Calculated properties

Cd4SSe2Te (R3m) (on the lattice of Hg4SSe2Te) was studied in r2SCAN, where its calculated Eg equals 0.39 eV.
NiWTi2 (Fm-3m) was studied in HSEsol+SOC, where its calculated Eg equals 0.00 eV.
SnF2Cl2 (P2/c) (at 4.5 GPa) was studied in HSE06+D3(BJ), where its calculated Eg equals 3.86 eV.
Within HISS, niobium monoselenide (P6_3/mmc) (on the lattice of NbS) is found to have a calculated Eg of 0.00 eV.
Within PBEsol+D3(BJ), BiAlBa2O6 (Fm-3m) is found to have a calculated Eg of 0.00 eV.
Within PBE0, Rb2ZnSnTe4 (I-42m) is found to have a calculated Eg of 2.24 eV.
Within HSE06, In3Al2P5 (I-4m2) is found to have a calculated Eg of 2.05 eV. As measured, In3Al2P5 (alloy, P63mc) has a band gap of 2.23 eV (nanostructure, 300 K, photoluminescence).
Within evGW@r2SCAN, AlIn3As2Sb2 (Pmm2) (+2% uniaxial strain along [010]) is found to have a calculated Eg of 0.45 eV.
Within DD-RSH-CAM, strontium monoaluminate (C2) is found to have a calculated Eg of 8.29 eV. As measured, SrAl2O4 (P21) has an optical gap of 6.5 eV (onset of fundamental absorption in VUV spectra).
BiSO (I4/mmm) was studied in PBEsol, where its calculated Eg equals 0.26 eV.
Sc3LuO6 (R-3) was studied in HLE17, where its calculated Eg equals 4.52 eV.
Within r2SCAN, Pb2Zn2SSe3 (R3m) is found to have a calculated Eg of 0.70 eV.
Hf4Al3 (P6/mmm) was studied in TM, where its calculated Eg equals 0.00 eV.
Within HSE12, AlNb (Cmmm) is found to have a calculated Eg of 0.00 eV.
Within HISS+SOC, monoclinic tungstic oxide (P2_1/c) (at 5 GPa) is found to have a calculated Eg of 3.91 eV. When WO3 (P21/c) at ambient pressure is measured, the band gap is 2.7 eV (indirect).
ZnSr2N2 (C2/m) was studied in HSE06, where its calculated Eg equals 1.13 eV.